Calculated properties

crystal  symmetry  case  method  remark  result  observed
WMo2Si6  C222  neutral Si vacancy (next to 2 Mo, 5 Si and 3 W), 36-atom cell  r²SCAN  -  mean outward displacement of first-shell atoms from the defect site -0.054 Å; maximum host-atom displacement 0.175 Å  -
IrPd2NiGe2  P-4m2  -  PET-OMat-S (machine-learned potential)  -  V/N 14.9 Å^3/atom  -
(001)-oriented PbBi surface  Fm-3m  thickness t = 9.6 Å  PBEsol  doubtful  electronic DOS in a window of about ±0.2 eV centered on the Fermi energy 0.742 states/eV per atom  -
P-AuBr  -  -  rSCAN  doubtful: it includes the strain energy of another functional's geometry  enthalpy of formation -0.24 eV per atom  formation enthalpy -14 kJ/mol (powder, 298.15 K, evaluated thermochemical table)
SnCuO2  P4mm  sheet, 1 layer  PBE+D3(BJ)  -  cleavage energy 0.36 J/m^2  -
AlB2P3  Cmc21  -  LDA  -  theoretical band gap Eg 0.97 eV  -
Sn3SSe5  P3m1  neutral point defect S_Se (site 2 of 5), 36-atom supercell, elemental reference states  PET-OMAD-S (machine-learned potential)  doubtful: it includes the strain energy of another functional's geometry  ΔEf -0.13 eV  -
Ta2O5  Pmmn  -  PBE0@PBE  -  theoretical band gap Eg 4.72 eV  Ta2O5 (phase not stated): band gap 4.0 eV (n-type)
W5Mo2C7  Cm  neutral point defect V_W (site 4 of 5), supercell size: 42 atoms  r2SCAN+D3(BJ)  -  electronic DOS in a window of about ±0.4 eV centered on the Fermi energy 0.204 states/eV per atom  -
(001)-oriented ZnWO4 surface  P2/c  thickness t = 10.0 Å  PW91  doubtful: it includes the strain energy of another functional's geometry  surface energy per unit area 0.97 J/m^2  -
(010)-oriented InGa2P3 surface  Imm2  thickness t = 17.7 Å  revPBE  -  VBM depth below vacuum 5.22 eV  -
LuTaS2Se2  Pm  -  PBE+D3(BJ)  -  enthalpy of formation -1.26 eV per atom  -
(001)-oriented K3Cl2Br surface  Immm  thickness t = 20.7 Å  PBE0@PBE  -  CBM depth below vacuum 0.86 eV  -
OsFeNi2B4  Pm  -  PBE  -  electronic DOS in a window of about ±0.4 eV centered on the Fermi energy 0.429 states/eV per atom  -
akimotoite (MgSiO3)  R-3  (10-11) surface, 11.7 Å film  PBE+D3(BJ)  doubtful: it includes the strain energy of another functional's geometry  surface energy per unit area 2.09 J/m^2  -
In3GaTe2Se2  Cm  two-dimensional structure, 1-layer  HSE06  -  theoretical minimum direct energy gap 2.036 eV  -
(010)-oriented Ga3As2Sb surface  Imm2  thickness t = 18.5 Å  PBEsol  -  mean nearest-neighbour distance 2.482 Å; vertical distance between the film's topmost and bottommost nuclei 16.96 Å; minimum interatomic distance 2.451 Å  -
Cd5SeTe4  R3m  As substituting for Te (site 1 of 4), 1 in 16  PBE  -  substitution energy E_sub 1.45 eV  -
Ta2AsP  P-6m2  -  PBE  -  electronic DOS in a window of about ±0.2 eV centered on the Fermi energy 0.164 states/eV per atom; Voigt–Reuss–Hill shear modulus 116.3 GPa; Young's modulus E in the Hill approximation 289.0 GPa; elastic stiffness coefficient c11 268.4 GPa; elastic stiffness coefficient c12 107.2 GPa; elastic stiffness coefficient c13 147.1 GPa  -
Ga5As4Sb  Cm  neutral point defect Ga_As (site 2 of 4), supercell size: 30 atoms  PBE  -  theoretical electronic gap between occupied and empty levels 0.000 eV  -
Ag2GaSn  P-6m2  -  PBE  -  unit-cell edge length a 3.226 Å; lattice constant c 9.076 Å; volumetric mass density 8.202 g cm⁻³; mean nearest-neighbour distance 2.852 Å; minimum interatomic distance 2.765 Å  -
Ca3SiO  Imma  -  SevenNet-0 (machine-learned potential)  -  enthalpy of formation -1.49 eV per atom  -
Pd2TeSe  P-6m2  -  r²SCAN  -  electronic DOS in a window of about ±0.4 eV centered on the Fermi energy 0.504 states/eV per atom  -
(001)-oriented TiN surface  -  thickness t = 10.5 Å  vdW-DF-C09  -  electronic DOS in a window of about ±0.2 eV centered on the Fermi energy 0.406 states/eV per atom  -
In2GaAl9N12  P31m  -  PBEsol  -  V/N 11.3 Å^3/atom  -
rutile TiO2  -  neutral point defect V_Ti, supercell size: 24 atoms  HSE06  -  theoretical widest band gap in the vicinity of the Fermi level 1.857 eV; theoretical electronic gap between occupied and empty levels 0.000 eV; cell spin magnetic moment 4 μ_B; maximum spin magnetic moment on a single atom 0.370 μ_B  undoped TiO2 (rutile, P42/mnm): band gap 3.0 eV (bulk)
(11-20)-oriented δ-WN surface  -  thickness t = 7.2 Å  PBE  -  electronic DOS in a window of about ±0.2 eV centered on the Fermi energy 0.636 states/eV per atom  -
Y2O3  R-3c  -  PBEsol  -  unit-cell edge length a 5.754 Å; lattice constant c 14.94 Å; volumetric mass density 5.251 g cm⁻³; mean nearest-neighbour distance 2.224 Å; minimum interatomic distance 2.224 Å  Y2O3 (Ia-3): density 5.01 g/cm³ (theoretical density)
FePd  R-3m  point defect Ni_Pd, 12.5% Ni-doped  PBEsol  -  unit-cell edge length a 2.652 Å; lattice constant c 12.84 Å; ⟨d⟩ from the doped site to its 12 NNs 2.620 Å; ΔV_atom/V_atom -2.237 %  -
beta-InSe  -  two-dimensional structure, 1-layer  rVV10  -  enthalpy of formation -0.41 eV per atom  -
Pb3S2Se  I4/mmm  -  PBEsol  -  Voigt–Reuss–Hill shear modulus 31.89 GPa; Young's modulus E in the Hill approximation 80.92 GPa; elastic stiffness coefficient c11 99.34 GPa; elastic stiffness coefficient c12 61.13 GPa; elastic stiffness coefficient c13 14.45 GPa  -
Sn2GeSiO8  I-4  neutral point defect Si_Sn (4-fold site), supercell size: 24 atoms  PBEsol  -  mean outward displacement of first-shell atoms from the defect site -0.266 Å; maximum host-atom displacement 0.362 Å  -